First-principles data

According to r²SCAN, GeSSe [I2_12_12_1] (remark: doubtful) has a hole mass (harmonic mean over directions) of 1.309 m_e.

At the r²SCAN level, AuB [P4/nmm] shows a resistivity times mean free path, ρλ (in the basal plane) of 14.55 10⁻¹⁶ Ω m² and a resistivity times mean free path, ρλ (along c) of 7.968 10⁻¹⁶ Ω m².

According to r²SCAN, PdRuSi [F-43m] has a density of states within about 0.2 eV of the Fermi level of 0.646 states/eV per atom, a mean Fermi velocity of 5.482 10⁵ m/s, a Drude plasma energy (mean over directions) of 6.472 eV and a resistivity times mean free path, ρλ (mean over directions) of 7.496 10⁻¹⁶ Ω m².

At the vdW-DF level, Na2SnGeCl6 [R3] shows a formation energy of -1.59 eV per atom.

At the PBEsol level, ordered Zn0.4Cd0.6S0.2Se0.8 [Imm2] (remark: without LO-TO splitting) shows a highest zone-center phonon of 285 cm⁻¹.

According to PET-MAD-S 1.6 (machine-learned potential), PdAuCuIn [F222] has a volume of 16.0 Å³ per atom.

According to HSE06, SnCdLi2Te2Se2 [Fmm2] has a formation energy of -0.78 eV per atom.

According to PBEsol+SOC, NiRuY2 [P4/mmm] has a density of states within about 0.4 eV of the Fermi level of 0.490 states/eV per atom.

According to PBEsol, Al5NP3As [R3m] has a volume of 18.8 Å³ per atom.

At the HSE06 level, Cu2PdTi [Pmmn] shows a density of states within about 0.2 eV of the Fermi level of 0.449 states/eV per atom.

According to PBEsol, MgSr2Se3 [Immm] has a volume of 26.6 Å³ per atom.

At the PBEsol level, Ga2GeTe4 [C2/m] shows a volume of 27.5 Å³ per atom.

According to PBEsol, ordered Ag2AuTa0.5Nb0.5S4 [P-4m2] ((001)-plane biaxial strain: -3%) has a volume of 24.6 Å³ per atom.

At the PET-OMAD-S (machine-learned potential) level, Ga2Rh3La [P6/mmm] shows a formation energy of -0.80 eV per atom.

At the EAM (force field) level, AgTi2 [I4/mmm] (remark: without LO-TO splitting) shows a highest zone-center phonon of 242 cm⁻¹.

According to PET-OMAD-S+D3(BJ) (machine-learned potential), In6P2As3Sb [Pmm2] has an elastic Debye temperature of 232.3 K.

According to HSE06, GaCu2Zr [Fm-3m] has a volume of 15.0 Å³ per atom.

According to r²SCAN, B19 RhMo [Pmma] has a longest distance from Mo to its first shell of neighbours of 2.775 Å.

According to PBEsol, ordered K1.5Rb0.5Se0.5Te0.5 [R3m] has a mean electronic relative permittivity of 3.475, a long-wavelength refractive index (mean over directions) of 1.864 and a birefringence (extraordinary less ordinary index) of -0.001.

According to r²SCAN, In3KF4 [Pm] has a mean distance from In to its 4 nearest neighbours of 2.420 Å.

According to HSE12s, Al2In3N2P3 [R3m] has a calculated band gap of 0.00 eV.

At the r²SCAN level, ScAu4In [Cmmm] (on the lattice of YAu4In) shows a phonon-limited resistivity at 300 K of 23.5 μΩ cm.

At the PBEsol level, ordered Sn0.2Si0.8C [Imm2] shows a calculated smallest direct gap of 0.918 eV.

According to M06-SX, ordered Cs0.5K0.5LiSe [P4mm] has a calculated band gap of 3.23 eV.

According to SevenNet-0 (machine-learned potential), SnHgCu2Se2Te2 [Fmm2] (+1% axial strain in the [010] direction) has a volume of 28.5 Å³ per atom.

At the vdW-DF-cx level, corundum-type Ti2O3 [R-3c] shows a density of states within about 0.4 eV of the Fermi level of 0.583 states/eV per atom.

At the PBEsol level, NiCoGeSi3 [R3m] (+0.8% axial strain in the [0001] direction) (remark: without LO-TO splitting) shows a highest zone-center phonon of 367 cm⁻¹.

At the PBEsol level, Cu4AuZr [F-43m] ((111)-plane biaxial strain: +0.8%) shows a volume of 13.7 Å³ per atom.

At the BEEF-vdW level, Mg2NiAg [P4/mmm] shows a density of states within about 0.2 eV of the Fermi level of 0.474 states/eV per atom and a mean Fermi velocity of 6.374 10⁵ m/s.

At the optB88-vdW level, GaZnAgS3 [Cm] shows a formation energy of -0.74 eV per atom.

In the lab, FeLaO3 (Pnma) shows an ordered moment of 4.6 μB (for Fe). According to PBEsol, rhombohedral FeLaO3 has a density of states within about 0.2 eV of the Fermi level of 0.534 states/eV per atom, a spin polarisation near the Fermi level of -62.51 % and a largest spin moment on one atom of 2.499 μB.

Experimentally, InP (F-43m) has a highest zone-centre phonon of 302 cm⁻¹ (zinc blende, confocal micro-Raman). According to LDA, zincblende InP [F-43m] (remark: without LO-TO splitting) has a highest zone-center phonon of 303 cm⁻¹.